r2SCAN+D4 gives O (oxygen) (Cmcm) (at p = 3 GPa) a volume of 10.2 Å³ per atom.
PET-OMat-S (machine-learned potential) gives FeMn3B2 (Fmm2) a volume of 8.8 Å³ per atom.
DFT-LDA predicts that 3R-niobium diselenide (-0.5% isotropic strain within the (0001) plane) has a volume of 20.5 Å³ per atom. As measured, unstrained NbSe2 (R3m) has a volume of 21.62 Å³/atom (diffraction).
GAM gives CdHg2ZnTe4 (P-4m2) (+2% isotropic strain within the (110) plane) a volume of 37.8 Å³ per atom.
DFT-LDA predicts that 3R graphite (carbon) (uniaxial [11-20] strain of +2%) has a volume of 8.7 Å³ per atom. Experiment gives unstrained C (R-3m) a volume of 8.74 Å³/atom (diffraction).
r2SCAN meta-GGA gives SrCa2Zn2Ga2 (R-3m) a volume of 25.6 Å³ per atom.
r2SCAN meta-GGA predicts that KGaSnS4 (I-4) (-1.5% isotropic strain within the (001) plane) has a volume of 28.1 Å³ per atom.
r2SCAN meta-GGA gives WNi2 (Immm) (+1% isotropic strain within the (001) plane) a volume of 12.3 Å³ per atom.